First-principles data

Formula; Space group; System; observed; Functional; Result
KOCN (potassium cyanate); Ima2; -; -; r2SCAN; high-frequency dielectric constant ε∞ (r2SCAN) 2.29
Mg₂NiIrO₆; R3; -; -; r2SCAN+U; heat of formation -1.78 eV/atom
Cs₄NaBr₃; Im3̄m; -; -; r2SCAN+rVV10; "density ρ 3.83 g/cm3; cohesion energy 2.50 eV/atom"
CaMoF₆; P4₂/nnm; -; -; r2SCAN+U; heat of formation -3.31 eV/atom
Sr₆Bi₂O₉; P2; -; -; r2SCAN; "density ρ 5.78 g/cm3; decomposition energy ΔEd (compound minus competing phases) 93 meV per atom; cohesion energy 4.84 eV/atom"
LaCrS3; Pnma; -; -; PBE; V/N 19.7 Å³/atom
ordered Ba₀.₇₅Sr₀.₂₅O; Pm3̄m; -; -; DD-r2SCANH with spin-orbit coupling; theoretical E_gap 4.43 eV
RbSiON; Iba2; -; -; r2SCAN; V/N 14.9 Å³/atom
MoO₃ (molybdic oxide); Pm; -; -; G₀W₀@r2SCAN; theoretical difference between the direct and fundamental G0W0 band gaps without excitonic effects 1.10 eV
Cs₂MgSn; Cmcm; -; -; Slack's formula on r2SCAN's elastic constants; lattice thermal conductivity at 300 K from the Slack model 0.4 W/(m·K)
LiOH (lithium hydroxide); P4₁22; -; -; optB86b-vdW; magnetization M 0.00 μB/atom
HfOs2B2; Fddd; no spin; -; r2SCAN; V/N 13.6 Å³/atom
Cs₄Sb₂S₅; C2; -; -; a learned potential, harmonic, on a structure that the potential relaxed and DFT didn't; "wavenumber of the lowest-lying q = 0 optical phonon computed with an ML potential (negative for an unstable mode) 31 cm-1; highest Γ-point phonon frequency without LO-TO splitting (machine-learning potential) 376 cm-1; minimum phonon frequency over cell-doubling q-points with a machine-learned interatomic potential (negative values denote imaginary frequencies) 17 cm-1; largest imaginary phonon frequency from a machine-learning potential (given as negative, 0 if none) 0 cm-1; highest phonon frequency from a machine-learned interatomic potential 384 cm-1; mean phonon frequency ⟨ω⟩ (MLIP) 131 cm-1"
PdBi; I4₁/amd; -; -; r2SCAN; heat of formation -0.23 eV/atom
VAu₃; Pm3̄m; -; -; r2SCAN; V/N 17.1 Å³/atom
CaMgP₂Se₆; Pc; -; -; a learned potential, quasi-harmonic to first order, on a structure that the potential relaxed and DFT didn't; "average linear thermal expansion coefficient at 300 K (machine-learning potential) 16.7 ×10⁻⁶ K⁻¹; average coefficient of linear thermal expansion between 300 and 1000 K from a machine-learned interatomic potential 17.2 ×10⁻⁶ K⁻¹; Grüneisen γ (300 K, ML potential) 1.20; thermal pressure coefficient at 300 K from a machine-learning potential 1.92 MPa/K"
ordered K₁.₅Na₀.₅O; P4₂/mcm; -; -; r2SCAN; heat of formation -1.17 eV/atom
ordered RbCu₂Te₀.₅S₁.₅; P4/mmm; anion: S; -; r2SCAN; hydrolysis energy (forming H₂S) 0.21 eV per H₂O
SrV₄O₉; P4/n; -; -; r2SCAN+U; magnetization M 0.00 μB/atom
Sc₂BeGeSi; Cmmm; -; -; r2SCAN; V/N 16.6 Å³/atom
SrPt₂As₂; I4/mmm; -; -; r2SCAN; heat of formation -0.74 eV/atom
cubic PbHfO3; Pm-3m; -; -; DD-r2SCANH with spin-orbit coupling; energy by which the lowest direct gap exceeds the band gap with the DD-r2SCANH functional 0.00 eV
CdInGaS₄; R3m; -; CdInGaS4 (P3m1): volume = 24.13 Å³/atom (diffraction); HSE06+D3; V/N 22.3 Å³/atom
MnB₂O₄; C2/c; -; -; r2SCAN+U; V/N 8.4 Å³/atom